Task: estimate the HSE06 result for an In substitutional on Bi (In<sub>Bi</sub>) in rhombohedral double perovskite Ba<sub>2</sub>BiTaO<sub>6</sub> (site fraction 1/4).
Answer: calculated widest gap near the Fermi level 3.639 eV and calculated gap between filled and empty levels 3.639 eV
Measurements on Ba2BiTaO6 (R-3) find a band gap of 3.2 eV (film, 40 nm, optical absorption).

Task: estimate the SG4 result for a (11-20)-oriented VMo<sub>3</sub>Ga<sub>2</sub>C<sub>2</sub> surface (space group P3m1) (d<sub>slab</sub> = 7.5 Å).
Answer: work function 3.93 eV

Q: What does r2SCAN+D3(BJ)-ATM give for a Se substitutional on O (Se<sub>O</sub>) (site 4 of 4) in orthorhombic LaTaO<sub>4</sub> (Se doping level: 6.25%)?
A: The calculated widest gap near the Fermi level is 2.815 eV and the calculated gap between filled and empty levels is 2.815 eV.

Q: What does LDA give for a (010)-oriented TiIrO<sub>4</sub> surface (space group Pmn2<sub>1</sub>) (d<sub>slab</sub> = 9.1 Å)?
A: The work function is 6.27 eV.

Q: What does HSE12s give for a (100)-oriented SbTeSe surface (space group C2/m) (d<sub>slab</sub> = 12.5 Å)?
A: The work function is 5.71 eV.

Q: What does r²SCAN give for a Ru substitutional on Sn (Ru<sub>Sn</sub>) in L12 Pd<sub>3</sub>Sn (site fraction 1/8) (remark: doubtful: the moment doesn't fit the electron count, so bands are partly filled on this k-mesh)?
A: The net spin moment of the cell is 4.37 μB and the largest spin moment on one atom is 2.650 μB.

Q: What does HSE06 give for Ta<sub>3</sub>Mo<sub>5</sub> (space group I4/mmm) (remark: doubtful: it includes the strain energy of another functional's geometry)?
A: The energy of formation is -0.18 eV/atom.

Task: estimate the HISS result for a (100)-oriented MgMnBi<sub>2</sub>S<sub>4</sub>Br<sub>2</sub> surface (space group C2/m) (d<sub>slab</sub> = 12.5 Å) (remark: not the ground state).
Answer: largest spin moment on one atom 4.572 μB

Task: estimate the MS0 result for a thin (100)-oriented layer of SrInN (about 10 Å thick, orientation given in the ordered crystal's axes, with lithium in place of the outermost indium).
Answer: calculated band gap 0.00 eV

Q: What does r²SCAN give for LuScH2O2Se2 (space group Pm)?
A: The energy of mixing from LuHOSe and ScHOSe in the P21/m structure is 6.108 meV/atom.

Q: What does HSE06 give for a Bi substitutional on Se (Bi<sub>Se</sub>) in CuGePSe (space group R3m) (site fraction 1/13)?
A: The density of states within about 0.4 eV of the Fermi level is 0.167 states/eV per atom.

Q: What does HSE06 give for TaWSe<sub>4</sub> (space group Pmma) (remark: doubtful: it includes the strain energy of another functional's geometry)?
A: The energy of formation is -0.76 eV/atom.